DFT results

1. Y2InAl2N5 in R3m, #160: MACE-MPA-0+D3(BJ) (machine-learned potential) mean atomic volume 11.6 Å³ per atom
2. chalcopyrite copper aluminum disulfide, +2% axial strain in the [001] direction: GGA-PBE average transverse strain -0.764 %
3. ordered In0.5Al0.5N in P4/mmm, #123: GGA-PBE theoretical lowest direct band-gap energy E_dir 2.415 eV; vs expt.: In0.5Al0.5N (alloy, wurtzite, P63mc): optical gap 2.56 eV (film, sputtered on sapphire, degenerate n-type 10^20-10^21 cm-3, Burstein-Moss shifted)
4. alpha-Si3N4 in P31c, -1.2% uniaxial strain along [0001]: PET-OMat-S+D3(BJ) (machine-learned potential) strain energy 1.862 meV atom⁻¹, axial stress under uniaxial loading (tensile positive) -4.730 GPa
5. Pb3SnS4 in P4/mmm, #123, +0.8% (110) biaxial strain: GGA-PBEsol mean atomic volume 25.6 Å³ per atom
6. ordered Sc0.5In0.5N in R-3m, #166: SCAN effective mass of electrons 0.72 m0
7. La2YLuO6 in Pm, #6, +1.6% (100) biaxial strain: GGA-PBE effective mass of electrons 1.41 m0
8. CdZn6Se2Te5 in R3m, #160: Stillinger-Weber (force field) frequency of the lowest Γ-point optical mode (negative values denote imaginary frequencies) 26.67 cm⁻¹
9. Sr2HfSnO6 in P4/mmm, #123, cell parameters taken from Sr2TiSnO6: GGA-PBE mean NN distance 2.176 Å, mean bond length between the Hf site and its 6 nearest neighbours 2.018 Å
10. AgCd in P4/mmm, #123: DFT-LDA mean atomic volume 17.4 Å³ per atom; vs expt.: AgCd (Pm-3m): volume 18.46 Å³/atom (diffraction)
11. vaterite calcium carbonate (Ama2 model): PET-OMat-S (machine-learned potential) mean atomic volume 12.8 Å³ per atom; vs expt.: volume 12.22 Å³/atom (diffraction)
12. In2GaAlO6 in R3, #146: r²SCAN (remark: doubtful) harmonic mean of the directional hole effective masses 1.901 m0